compound, symmetry, system, method, cell volume per atom [Å³ per atom], observed
quartz (silicon dioxide), P3221, +1% uniaxial strain along [0001], non-SCC DFTB (tight binding), 12, unstrained SiO2 (P3221): volume = 12.56 Å³/atom (diffraction)
In2GaAsN4, I-4, -, SevenNet-l3i5 (machine-learned potential), 14, -
LuTaO4 (lutetium tantalate), P2/c, -, MACE-MPA-0 (machine-learned potential), 13, volume = 11.92 Å³/atom (diffraction)
WRu, P4/mmm, -, DFT-PBEsol, 14, -
Fe3NiB4, Cm, -, DFT-PBE, 8, -
YLuTa2O8, C2, -, MACE-MPA-0 (machine-learned potential), 12, -
wurtzite gallium(III) arsenide, -, -, DFT-r2SCAN, 23, GaAs (F-43m): volume = 22.59 Å³/atom (diffraction)
Hf3TiC2N2, P4mm, -, MACE-MPA-0 (machine-learned potential), 12, -
Hf3WO8, P-4m2, -, DFT-PBE, 11, -
Sn2PbSi, R3m, +2% uniaxial strain along [0001], DFT-PBEsol, 33, -
Mg2ZnO3, I4/mmm, -0.8% uniaxial strain along [100], rigid-ion Morse (force field), 9, -
Zr4WC5, R-3m, +1% biaxial strain in the (0001) plane, vdW-DF-C09, 12, -
Ga5AlP6, P3m1, -, LAK, 21, -
cubic cesium thallium trichloride, Fm-3m, -3% uniaxial strain along [111], DFT (LDA), 31, -
SnSi5C6, P3m1, -, PET-OMat-S (machine-learned potential), 11, -
YSc6AlN8, C2/m, -0.8% uniaxial strain along [001], DFT-PBE, 12, -
GaCdInO4, R3m, -, DFT-r2SCAN, 13, -
ZrSi4C3Ge2, R3m, at 8 GPa, DFT (LDA), 14, -
B2NAs, C2/m, -, rev-vdW-DF2, 11, -
SiGe, Cm, -, GFN1-xTB (tight binding), 23, -
WAsI, Pm, -3% biaxial strain in the (001) plane, vdW-DF-C09, 22, -
Sn6SiC5, Cm, -, DFT-PBEsol, 18, -
Sr2ScTaO6, Pmm2, -, SCAN, 13, -
CdS (cadmium sulphide), P63mc, +1.5% biaxial strain in the (10-10) plane, PET-MAD-S 1.6+D3(BJ) (machine-learned potential), 25, unstrained CdS (F-43m): volume = 24.81 Å³/atom (diffraction)